{"compound": "Y2FeAl6", "space_group": "Fm-3m", "method": "PBEsol+DMFT", "largest paramagnetic-state d-shell local moment at long times [μ_B]": 0.673, "maximum short-time (τ = 0) d-shell moment [μ_B]": 1.707}
{"compound": "Ca4Bi2AsPO12", "space_group": "Cm", "method": "OFR2", "remark": "doubtful", "orientationally averaged effective hole mass (harmonic average) [m₀]": 7.574}
{"compound": "Mg2Ga", "space_group": "R32", "system": "neutral Va_Mg center (next to 4 Ga and 8 Mg), 24-atom host supercell, Ga-rich regime", "method": "PET-OMAD-S (machine-learned potential)", "ΔEf [eV]": 0.55}
{"compound": "6R-tantalum disulphide", "space_group": "R3m", "method": "optB88-vdW", "average DOS within approximately ±0.4 eV of the Fermi level [states/eV per atom]": 0.526}
{"compound": "ScAu4(001) surface", "space_group": "I4/m", "system": "8.1 Å thick film", "method": "optB86b-vdW", "work function Φ [eV]": 4.57}
{"compound": "InAlO3", "system": "(100) film, about 10 Å thick (on the ordered crystal's own axes)", "method": "HISS", "calculated Eg (direct) [eV]": 4.244}
{"compound": "BiNbO4", "space_group": "P-1", "method": "r2SCAN", "remark": "doubtful: it includes the strain energy of another functional's geometry", "formation energy from the elements [eV/atom]": -2.35}
{"compound": "AlP3", "system": "(10-11) film, about 10 Å thick, with Ge for the outermost Al", "method": "BEEF-vdW", "average DOS within approximately ±0.2 eV of the Fermi level [states/eV per atom]": 0.277}
{"compound": "LaZrGe", "space_group": "P4/nmm", "system": "neutral Va_Ge center, 24-atom simulation cell, with respect to the elemental phases", "method": "vdW-DF3-opt2", "remark": "doubtful: it includes the strain energy of another functional's geometry", "ΔEf [eV]": 3.31}
{"compound": "HfTiNi2", "system": "(11-20)-oriented film, ~8 Å thick, indexed on the ordered crystal's axes, outermost Ni replaced by Pd", "method": "HSE06", "average DOS within approximately ±0.2 eV of the Fermi level [states/eV per atom]": 0.468}
{"compound": "SrRu2O6", "space_group": "P-31m", "system": "Re_Ru center, 1/6 substitution", "method": "HSE06", "calculated widest gap in the density of states around EF [eV]": 0.770, "calculated electronic gap between occupied and empty levels [eV]": 0.000, "net magnetic moment of the simulation cell (spin only) [μ_B]": 1, "largest atomic spin magnetic moment [μ_B]": 1.729, "measured": "undoped SrRu2O6 (P-31m): band gap = 0.4 eV (single crystal, 10 K, Ru L3 RIXS)"}
{"compound": "NbMo3Se6Te2", "space_group": "P1", "method": "r²SCAN+D3(BJ)", "average DOS within approximately ±0.4 eV of the Fermi level [states/eV per atom]": 0.302}
{"compound": "Ta2Nb10Sn3As", "space_group": "Pmmm", "system": "Ga_Sn center (next to 12 Nb), 1/6 substitution", "method": "PBEsol", "average DOS within approximately ±0.4 eV of the Fermi level [states/eV per atom]": 1.019}
{"compound": "Sr5V4O15", "space_group": "P-3m1", "method": "PET-OMAD-S (machine-learned potential)", "shear modulus (VRH average) [GPa]": 58.80, "Hill-averaged Young's modulus [GPa]": 153.2, "C11 [GPa]": 253.3, "C12 [GPa]": 86.46, "C13 [GPa]": 67.25, "C33 [GPa]": 222.9}
{"compound": "disilicon carbide(100) surface", "space_group": "I-4m2", "system": "9.7 Å thick film", "method": "HSE06", "average DOS within approximately ±0.2 eV of the Fermi level [states/eV per atom]": 0.109}
{"compound": "Ba2LaRhO6(110) surface", "space_group": "Fm-3m", "system": "9.0 Å thick film", "method": "r²SCAN+D3(BJ)", "magnetic moment per atom [μB per atom]": 0.20}
{"compound": "Pb4Sn4Se3Te5", "space_group": "Cm", "method": "r2SCAN", "a-axis lattice constant [Å]": 15.45, "length of lattice vector b [Å]": 8.923, "c lattice constant [Å]": 7.851}
{"compound": "manganese gallium oxide(010) surface", "space_group": "C2/m", "system": "6.0 Å thick film", "method": "PBEsol+DMFT", "remark": "not the ground state", "calculated band gap [eV]": 2.81}
{"compound": "HfMnIr2Co2Al2", "space_group": "P-4m2", "system": "Hg_Al center (8-fold site), 1/8 substitution", "method": "PBEsol", "a-axis lattice constant [Å]": 4.236, "c lattice constant [Å]": 6.092, "mean distance between the dopant and its 8 nearest neighbours [Å]": 2.648, "atomic volume change ΔΩ/Ω0 [%]": 1.566}
{"compound": "GaAl2BN4(100) surface", "space_group": "I-4", "system": "4.2 Å thick film", "method": "HSE06", "remark": "doubtful: it includes the strain energy of another functional's geometry", "surface energy [J m-2]": 2.05}
{"compound": "ZrCoGe", "space_group": "P4/nmm", "method": "PBEsol", "volume per atom [Å³ per atom]": 15.3}
{"compound": "Nb3B2", "space_group": "P4/mbm", "system": "(101) surface, 8.7 Å film", "method": "BEEF-vdW", "remark": "doubtful: it includes the strain energy of another functional's geometry", "surface energy [J m-2]": 3.43}
{"compound": "tetragonal scheelite bismuth vanadium tetraoxide", "system": "Ni_V center, 1/4 substitution", "method": "SCAN+rVV10", "remark": "doubtful: it includes the strain energy of another functional's geometry", "substitutional energy [eV]": 9.07}
{"compound": "Sr2Pd2Ga(100) surface", "space_group": "Immm", "system": "4.3 Å thick film", "method": "PBEsol", "work function Φ [eV]": 2.63}
{"compound": "InS", "space_group": "Pnnm", "system": "I substituting for S, 1 in 16", "method": "BLYP", "remark": "doubtful: it includes the strain energy of another functional's geometry", "substitutional energy [eV]": 1.26}
{"compound": "Pt2PdTe6(10-10) surface", "space_group": "P-31m", "system": "12.1 Å thick film", "method": "HSE06", "remark": "doubtful: it includes the strain energy of another functional's geometry", "surface energy [J m-2]": 0.79}
{"compound": "Ta3Te5Se", "space_group": "Cm", "method": "r²SCAN+D3(BJ)", "volume per atom [Å³ per atom]": 25.8}
{"compound": "ZrTiCu", "space_group": "I4mm", "method": "PBEsol", "volume per atom [Å³ per atom]": 16.7}
{"compound": "YPd3Au4(100) surface", "space_group": "Immm", "system": "5.9 Å thick film", "method": "r²SCAN+SOC", "remark": "doubtful: it includes the strain energy of another functional's geometry", "surface energy [J m-2]": 1.42}
{"compound": "Nb3V(110) surface", "space_group": "Fm-3m", "system": "9.1 Å thick film", "method": "optB88-vdW", "remark": "doubtful: it includes the strain energy of another functional's geometry", "surface energy [J m-2]": 2.31}
{"compound": "Au5Ag", "space_group": "P-6m2", "system": "Pt_Ag center, 1/4 substitution", "method": "MACE-MPA-0 (machine-learned potential)", "substitutional energy [eV]": 0.17}
{"compound": "Sc2ZrGaN", "space_group": "P4/mmm", "system": "neutral N_i center, 40-atom simulation cell, with respect to the elemental phases", "method": "r2SCAN", "ΔEf [eV]": -1.76}